We ran PET-OMAD-S (machine-learned potential) on ZnO (space group R3m) and found that its softest optical mode frequency at q = 0 (negative if unstable) is 74.46 cm-1, its average lattice thermal conductivity at 300 K is 38.81 W/m·K, its κL perpendicular to c at 300 K is 37.49 W/m·K, its c-axis lattice thermal conductivity at 300 K is 41.44 W/m·K and its average lattice thermal conductivity of the isotopically pure crystal at 300 K is 42.39 W/m·K. Experiment gives ZnO (P63mc) a thermal conductivity of 60 W/(m K) (300 K) and a thermal conductivity of 54 W/(m K) (single crystal, along c, 300 K). Experiment gives ZnO (wurtzite, P63mc) a thermal conductivity of 60 W/(m K) (in the basal plane).